r²SCAN+rVV10 predicts that a neutral C vacancy (V_C) (site 5 of 5) in ordered Sn0.2Si0.8C (R3m) (supercell of 30 atoms) (remark: doubtful) has a calculated maximum gap around the Fermi energy of 0.239 eV.
DFT-r2SCAN gives neutral Ru on the Ir site (Ru_Ir) (next to 7 Al and 1 Ru) in MoRu2Ir2Al4 (P3m1) (supercell of 36 atoms) an average outward relaxation of the first-neighbor shell around the defect of -0.004 Å and a max. displacement of host atoms of 0.112 Å.
Stillinger-Weber (force field) gives ordered Hg0.4Zn0.6S (R3m) a compression modulus of 86 GPa.
DFT-PBEsol gives CoIr3Ga12 (Amm2) an atomic volume of 16.9 Å3/atom.
PET-OMat-S+D3(BJ) (machine-learned potential) gives a sheet of BiSb3SeTe5 (Cm) (1 layer) an energy of cleavage of 0.40 J/m^2.
DFT-PBE gives Lu3Pt3InSn2 (Amm2) a calculated VBM–CBM gap of 0.00 eV.
DFT-PBEsol predicts that Al3As2PO12 (C2) has an excess enthalpy over a mechanical mixture of P3121 AlAsO4 and P3121 AlPO4 of 0.971 meV atom⁻¹.
PBEsol+U predicts that the (100) WTiO4 surface (I-4m2) (7.9 Å slab) has a workfunction of 3.88 eV.
DFT (LDA) predicts that the (11-20) GeSi3C3Sn surface (P3m1) (8.3 Å slab) has a VBM depth below vacuum of 4.66 eV.
DFT-PBE gives the (11-20) ordered CdSe0.5Te0.5 surface (P3m1) (4.5 Å slab) an average nearest-neighbor distance of 2.654 Å, a film thickness measured between the outermost atomic centers of 3.010 Å and a shortest interatomic distance d_min of 2.604 Å.
BLYP predicts that a neutral C vacancy (V_C) (next to 4 Si) in PbSi2C3 (P63mc) (pure-element reservoirs, 36-atom supercell) (remark: doubtful: it includes the strain energy of another functional's geometry) has a formation energy of 3.62 eV.
DFT-PBE predicts that the (010) ordered PtGe0.5Si0.5 surface (P21/m) (7.4 Å slab) has a workfunction of 4.71 eV.
DFT (LDA) predicts that Mg2CdS3 (Cmc21) (remark: doubtful: it includes the strain energy of another functional's geometry) has an excess enthalpy over a mechanical mixture of P63mc CdS and P63mc MgS of 0.171 meV atom⁻¹.
r²SCAN+D3(BJ)+SOC predicts that the (110) surface of B2 RuAl (Pm-3m) (10.6 Å film) has a workfunction of 4.77 eV.
DFT-PBEsol predicts that AgCu3O2 (R-3m) (remark: doubtful) has a lattice parameter c of 9.113 Å.
DFT-PBE predicts that AlScO3 (C2/m) has an electron effective mass of 1.39 m_0.
PBE0@PBE gives a 2D form of tin monoxide (Pmn21) (N = 3 layers) a calculated VBM–CBM gap of 3.22 eV. Experiment gives SnO (P4/nmm) an optical gap of 4.2 eV (nanostructure, 1 layer, electron energy-loss onset).
DFT-r2SCAN predicts that a neutral Se vacancy (V_Se) in Rh3Pb2Se2 (R-3m) (pure-element reservoirs, 28-atom supercell) has a formation energy of 2.63 eV.
DFT-PBE predicts that an O dopant on a N site (O_N) (site 2 of 3) in LaY4N5 (R-3m) (substitution level 1/15) has a calculated maximum gap around the Fermi energy of 0.298 eV and a calculated energy gap between occupied and unoccupied states of 0.000 eV.
PBE+D3(BJ) predicts that a 2D form of SnPtSe4 (C2/m) (N = 2 layers) has an average nearest-neighbor distance of 2.560 Å, a vertical height h between the lowest and highest atoms of 8.537 Å and an average spacing between neighboring layers of 5.497 Å.
PBE+D3(BJ) predicts that a neutral In vacancy (V_In) (site 5 of 5) in ordered In0.625Al0.375P (R3m) (supercell of 48 atoms) (remark: doubtful: the moment doesn't fit the electron count, so bands are partly filled on this k-mesh) has a calculated maximum gap around the Fermi energy of 0.663 eV and a calculated energy gap between occupied and unoccupied states of 0.000 eV.
DFT (LDA) predicts that a (10-10) thin film of nickel(II) telluride (around 10 Å in thickness) has a workfunction of 4.87 eV.
SevenNet-0+D3(BJ) (machine-learned potential) gives a Br dopant on a Se site (Br_Se) (site 3 of 3) in ordered In0.75Ga0.25Te0.25Se0.75 (P3m1) (substitution level 1/12) a ΔE_sub of -0.40 eV.
DFT-PBE gives a Ge dopant on a Ga site (Ge_Ga) (next to 4 Sb) in Ga3AsSb2 (P3m1) (substitution level 1/12) a DOS within ~0.4 eV of E_F of 0.126 states/eV per atom.
PET-OMat-S (machine-learned potential) gives ordered Mg0.25Cd0.25Zn0.5S (Cm) an atomic volume of 22.4 Å3/atom.
DFT-PBEsol predicts that the (100) FeB-type hafnium monosilicide surface (13.7 Å slab) has a γ_surf of 2.71 J/m^2.
WC predicts that the (111) strontium hydride surface (Fm-3m) (6.8 Å slab) has a calculated lowest direct bandgap of 3.134 eV.
PBEsol+D3(BJ) gives a (11-20) film of Ga2AsSb (about 8 Å thick ({110} on the underlying cubic axes), with P for the outermost As) a VBM depth below vacuum of 4.75 eV.
DFT-r2SCAN gives A15 Mo3Os an a-axis lattice constant of 4.969 Å. When it is measured, a = 4.97 Å (A15).
HSE06@PBE gives a Zn dopant on a Na site (Zn_Na) in elpasolite dipotassium sodium hexafluoroaluminate (substitution level 1/4) a calculated maximum gap around the Fermi energy of 6.348 eV, a calculated energy gap between occupied and unoccupied states of 1.381 eV, a total magnetic moment per cell of 1 μB and a largest on-site spin moment of 0.448 μB.
DFT-r2SCAN predicts that ordered Sn0.5Ge0.3Si0.2 (Cm) has an a-axis lattice constant of 7.433 Å, a lattice parameter b of 4.294 Å and a lattice parameter c of 17.84 Å.
DFT-PBEsol predicts that the (101) anti-ThCr2Si2-type Gd2BiO2 surface (11.2 Å slab) (remark: doubtful) has a DOS within ~0.2 eV of E_F of 0.153 states/eV per atom and a spin polarisation in the vicinity of the Fermi level of -36.84 %.